DFT results

- α-PbO2-type GeO2 (Pbcn, #60): rigid-ion Morse (force field) volume per atom 9.3 Å3/atom; vs expt.: GeO2 (P42/mnm): volume 9.20 Å³/atom (diffraction)
- CaLi2SiO4 (I-42m, #121), (100) face, 7.5 Å thick film: PBEsol CBM depth below vacuum 3.21 eV
- Si3Ge2Sn (P3m1, #156), (11-20) face, d_slab = 8.1 Å, hydrogen termination: LDA CBM depth below vacuum 3.51 eV
- Al2GaInO6 (Cm, #8): revPBE (remark: doubtful) hole eff. mass (directional harmonic avg.) 3.572 m₀
- Ni2Si (Pnma): PBE cell parameter a 5.013 Å, unit cell dimension b 3.733 Å, lattice parameter c 7.080 Å, ρ 7.295 g/cm³, nearest-neighbor distance averaged over all atoms 2.324 Å, minimum distance between any two atoms 2.312 Å; vs expt.: a = 4.99, b = 3.72, c = 7.03 Å (diffraction, on the paper's own axes), density 7.4 g/cm³ (orthorhombic, 298 K)
- SnZnSb2 (P-4m2, #115), (001) face, 14.1 Å thick film: PBEsol (remark: doubtful) density of states within about 0.2 eV of the Fermi energy 0.302 states/eV per atom
- ZrHfO4 (P-4m2, #115), neutral native Zr interstitial (Zr_i), calculated in a cell of 24 atoms: r2SCAN maximum change in position of a host atom 0.189 Å
- GeSi4C (Imm2, #44): LDA density of states within about 0.4 eV of the Fermi energy 0.084 states/eV per atom
- PtSeTe (P3m1, #156), substitutional As on the Se site (As_Se), 1 out of 9: PBE (remark: doubtful) density of states within about 0.4 eV of the Fermi energy 0.298 states/eV per atom
- NiSi2 (Fm-3m, #225), substitutional Zn on the Ni site (Zn_Ni), dopant: Zn, 12.5%: RPBE density of states within about 0.4 eV of the Fermi energy 0.318 states/eV per atom
- ZnCdSSe (P3m1, #156), substitutional Cu on the Zn site (Cu_Zn), 1 out of 9: r2SCAN (remark: doubtful) total spin magnetic moment of the cell 0.473 μB, largest local spin magnetic moment μ_spin 0.147 μB
- SnGe3 (R3m, #160): SevenNet-0 (machine-learned potential) volume per atom 26.9 Å3/atom
- Ru2NbTi (P4/mmm, #123): PBEsol cell parameter a 3.057 Å, lattice parameter c 6.313 Å, ρ 9.654 g/cm³, nearest-neighbor distance averaged over all atoms 2.652 Å, minimum distance between any two atoms 2.627 Å
- Fe3GaO6 (R3, #146): PBEsol ρ 6.039 g/cm³, nearest-neighbor distance averaged over all atoms 1.900 Å, cell parameter a 4.896 Å, lattice parameter c 13.24 Å, mean bond length at the Fe site for 6-fold coordination 1.959 Å, mean bond length at the Ga site for 6-fold coordination 1.991 Å
- Ni2TiSrSb2 (R3m, #160), neutral Ni-on-Sb antisite (Ni_Sb) (4-fold site), calculated in a cell of 24 atoms: vdW-DF-cx density of states within about 0.4 eV of the Fermi energy 0.415 states/eV per atom
- MoReS4 (Pmma), sheet, 1 layer: vdW-DF2 E_vac − EF 4.68 eV
- Sn2S3Te (P3m1, #156), substitutional Cl on the S site (Cl_S) (site 2 of 3), 1 out of 12: r2SCAN+D3(BJ) substitutional energy -0.12 eV
- CaCl2, film with its surfaces parallel to the (111) planes, approximately 8 Å thick: PBEsol CBM depth below vacuum 2.11 eV
- TiHfO4 (I-4m2, #119), substitutional Ga on the Ti site (Ga_Ti), (001)-oriented, in-plane biaxial strain of -1.6%, 1 of 5 sites doped: PET-OMat-S (machine-learned potential) substitutional energy 5.23 eV
- Al3CuNi (P3m1, #156), (11-20) face, 8.1 Å thick film: PBEsol density of states within about 0.2 eV of the Fermi energy 0.327 states/eV per atom
- AgAl (P3m1), neutral Ag vacancy (site 3 of 4), 32-atom cell, Ag-rich: PET-OMat-S (machine-learned potential) E_f 0.60 eV
- Ge2Sb2Te5 (Cm, #8), (010) face, 6.0 Å thick film: PBEsol surface energy per unit area 0.17 J/m^2
- HfZr3C3N (R3m), neutral Hf-on-Zr antisite (site 1 of 3), 32-atom cell: PBEsol density of states within about 0.4 eV of the Fermi energy 0.182 states/eV per atom
- CSi3 (Pm, #6): PBEsol density of states within about 0.4 eV of the Fermi energy 0.189 states/eV per atom